PBEsol gives GeSi2 (space group Imm2) (at 1 GPa) a longest Si–neighbour distance in the first coordination sphere of 2.399 Å and a ΔV/V of -1.128 %.
PBEsol predicts that HfZrMo₄N₆ (space group C2/m) has an average Mo-site bond length (6 nearest neighbors) of 2.223 Å.
PBE0 gives CuAlTe₂ (space group P3m1) (-1% biaxial strain in the (0001) plane) a calculated band gap of 0.8 eV. When unstrained CuAlTe2 (I-42d) is measured, the band gap is 2.06 eV.
LDA predicts that TlGaSeTe (space group P4₂/mcm) has an energy difference ΔE with respect to the Fmmm ordered configuration of 0.755 meV atom⁻¹.
PBEsol predicts that GaAl3N4 (space group P-4m2) (at 10 GPa) has a cell parameter a of 3.073 Å, a c-axis lattice parameter of 8.657 Å, a D_calc of 4.198 g/cm³, an average nearest-neighbor distance of 1.872 Å, a distance from nitrogen to the closest atom in its first coordination shell of 1.864 Å and a longest N–neighbour distance in the first coordination sphere of 1.914 Å.
WC predicts that CsAsTe₂ (space group P4/mbm) has a density of states N(E) averaged over approximately E_F ± 0.2 eV of 0.717 states/eV per atom.
PBE+D3(BJ) gives ZnSnO₂ (space group P4mm) (at 1 GPa) a m_e* of 0.49 m0.
PBEsol predicts that Lu2GaAlO6 (space group C2/m) has a first-shell ⟨d⟩ at the Lu site of 2.211 Å.
r2SCAN predicts that Ga₂AlP₂Sb (space group P3m1) has a polycrystalline shear modulus in the Voigt-Reuss-Hill approximation of 45.93 GPa, a Hill Young's modulus E_H of 114.1 GPa, a second-order elastic constant C11 of 142.4 GPa, a second-order elastic constant C12 of 41.17 GPa and a second-order elastic constant C13 of 35.33 GPa.
PBEsol gives GaAlNSb (space group Pmm2) a bulk modulus B_0 of 76 GPa.
SCAN gives PdNi₅Al₆ (space group C2/m) a density of states N(E) averaged over approximately E_F ± 0.4 eV of 0.396 states/eV per atom.
r2SCAN gives Co₂Ni₃Si₁₀ (space group I4/mmm) (-0.75% biaxial strain in the (001) plane) a density of states N(E) averaged over approximately E_F ± 0.4 eV of 0.152 states/eV per atom.
PET-MAD-S 1.6 (machine-learned potential) predicts that V₂NbMo₂C₅ (space group I4/mmm) has a bulk modulus B_0 of 261 GPa.
EAM (force field) gives Fe2Pt3Ni3 (space group P-4m2) a lowest q = 0 optical phonon frequency ν_opt (minus sign if imaginary) of 87.27 cm-1.
PET-OMat-S+D3(BJ) (machine-learned potential) predicts that α-Si₃N₄ (+2.4% uniaxial strain along [0001]) has a cell volume per atom of 11 Å³/atom. Experimentally, unstrained Si3N4 (P31c) has a volume of 10.49 Å³/atom (diffraction).
rev-vdW-DF2 gives PbSnCl4 (space group R-3m) a cell volume per atom of 30 Å³/atom.
PET-OMat-S (machine-learned potential) predicts that MgSnN₂ (space group P3m1) (on the lattice of MgGeN2) (remark: without LO-TO splitting) has a highest optical phonon frequency at Γ of 736 cm-1.
SevenNet-l3i5 (machine-learned potential) predicts that RbScRu₂O₆ (space group P4/mmm) (remark: without LO-TO splitting) has a highest optical phonon frequency at Γ of 839 cm-1.
PET-OMat-S (machine-learned potential) gives CrB-type VB (+1.5% biaxial strain in the (001) plane, other dimensions held) a strain energy per atom of 8.382 meV atom⁻¹ and an average in-plane stress (tensile positive) of 9.451 GPa.
PET-MAD-S 1.6 (machine-learned potential) gives VMo3N4 (space group P2/m) (remark: without LO-TO splitting) a highest optical phonon frequency at Γ of 576 cm-1.
PBE gives SnGe (space group I-4m2) (+1% biaxial strain in the (110) plane, other dimensions held) a density of states N(E) averaged over approximately E_F ± 0.2 eV of 0.467 states/eV per atom, a mean Fermi speed of 11.92 10⁵ m/s, a strain energy per atom of 1.742 meV atom⁻¹ and an average in-plane stress (tensile positive) of 1.253 GPa.
rev-vdW-DF2 predicts that Zr2AlC MAX phase (space group P63/mmc) has a density of states N(E) averaged over approximately E_F ± 0.2 eV of 0.330 states/eV per atom.
PET-MAD-S 1.6 (machine-learned potential) predicts that Sr₂TiNbO₆ (space group P4/mmm) (+1.5% uniaxial strain along [100]) has a strain energy per atom of 2.614 meV atom⁻¹ and a uniaxial stress (tension positive) of 4.372 GPa.
r2SCAN gives PbIn2ZrO6 (space group R32) (at 3 GPa) a ΔV/V of -2.127 %.